According to r²SCAN+rVV10, monoclinic ZrBr2 in C2/m, #12 has a calculated least direct gap of 0.56 eV. At the Boltzmann equation in PET-OMat, on a structure that the potential relaxed and DFT didn't level, tetragonal La2Th2O7 in P-4m2, #115 (temperature: 300) shows a mean lattice thermal conductivity at 300 K by the Boltzmann equation in a learned potential of 4.03 W/(m K), a lattice thermal conductivity in its best direction at 300 K by the Boltzmann equation in a learned potential of 5.20 W/(m K), a lattice thermal conductivity in its worst direction at 300 K by the Boltzmann equation in a learned potential of 1.70 W/(m K), a ratio of the best direction's lattice thermal conductivity to the worst's at 300 K by the Boltzmann equation in a learned potential of 3.06, a mean lattice thermal conductivity with one isotope of each element at 300 K by the Boltzmann equation in a learned potential of 4.03 W/(m K) and a mean width of the phonons, as a share of their frequency, at 300 K by the Boltzmann equation in a learned potential of 3.8 %. At the HSE06 hybrid DFT level, BaTiO3 in Cmc21 shows a calculated band gap of 3.7 eV. In the lab, BaTiO3 (P4mm) shows a band gap of 3.05 eV (ceramic, 298 K). According to r2SCAN meta-GGA, CsCl-type TiCo has a net magnetic moment of 0.4 μB per atom. According to DFT (PBEsol), tetragonal Li2NiCuP2 in P-4m2, #115 has a calculated band gap of 0.0 eV. According to r2SCAN meta-GGA, trigonal Li2PoF6 in P-31m, #162 has an energy above competing phases of 9 meV/atom. According to r2SCAN meta-GGA, trigonal PdTe2 in P-3m1, #164 has a width of the hyperbolic range of photon energy of 0.00 eV, a chroma C* of 3, a lightness L* of 91, a redness a* of -1, a yellowness b* of 3 and a least plasma energy over polarisations of 5.28 eV. According to r2SCAN meta-GGA, Cs2HgO2 in I4/mmm (remark: without LO-TO splitting) has a highest zone-center phonon frequency of 611 cm⁻¹. At the RPBE level, orthorhombic TiGe2 in Cmcm, #63 (compare: mixture) shows a volume in RPBE of 16.80 Å³ per atom and a formation energy in RPBE of -0.368 eV per atom. In experiments on TiGe2 (Fddd), the volume is 15.97 Å³/atom (diffraction). According to DFT (PBEsol), tetragonal MgIr8 in I4/mmm, #139 has a density of 20.28 g/cm³ and a states at Fermi level of 0.83 per eV per atom. According to r2SCAN meta-GGA, cubic Li2ThF6 in Fm-3m, #225 has a volume of 11 Å³ per atom. According to HSE06 hybrid DFT, β-Mg2P2O7 in C2/m, #12 has a calculated least direct gap of 7.80 eV.